4H-ZnS (space group P63mc), +1.5% shear strain between [11-20] and [1-100] / HSE06@PBE / computed smallest direct gap 3.420 eV [experiment: unstrained ZnS (4H, P63mc): band gap 3.85 eV]
Fe3Al (space group P63/mmc), at 12 GPa / GGA-PBE / volume 11.3 Å³ per atom
GeN8Si5 (space group No. 6), +3% biaxial strain in the (001) plane / GGA-PBE / volume 11.4 Å³ per atom
O8Ta3W (space group No. 65) / optB86b-vdW / density of states within about 0.4 eV of the Fermi level 0.422 states/eV per atom
O4SiTi (space group No. 13), at 8 GPa / MS2 (remark: doubtful) / hole mass (harmonic mean over directions) 1.623 m_e
FeNa3P2 (space group No. 72) / GGA-PBE / net magnetic moment 0.00 μB per atom
O2Si (space group No. 180), -3.6% uniaxial strain along [1-100] / HSE06@PBE / computed band gap 7.40 eV [experiment: unstrained O2Si (amorphous, fused silica): band gap 9.0 eV (298 K)]
Mo3S8W (space group No. 25) / PBE+D3(BJ) / volume 17.3 Å³ per atom
CdTe, +1% uniaxial strain along [111], other dimensions held / B3LYP / computed band gap 1.84 eV [experiment: unstrained CdTe (F-43m): band gap 1.5 eV (bulk)]
Cd2SnSe2Te (space group P3m1) / r²SCAN / density of states within about 0.2 eV of the Fermi level 0.102 states/eV per atom
AgLuS2 (space group No. 166) / vdW-DF / formation energy -1.54 eV per atom
AuCu3-type Sn3Y / optB88-vdW (remark: doubtful) / density of states within about 0.2 eV of the Fermi level 0.516 states/eV per atom
Hf3TiO8 (space group Amm2) / HSE / computed band gap 4.38 eV
Ga2NP (space group R3m) / GGA-PBEsol / volume 15.5 Å³ per atom
CoGe (space group No. 166), -0.5% biaxial strain in the (11-20) plane / GGA-PBE / net magnetic moment 0.12 μB per atom
AgInTe2 (space group R3m) / GGA-PBE / formation energy -0.23 eV per atom [experiment: AgInTe2 (I-42d): formation enthalpy -115.1 kJ/mol (powder, 298 K, solid-state EMF at 420-489 K)]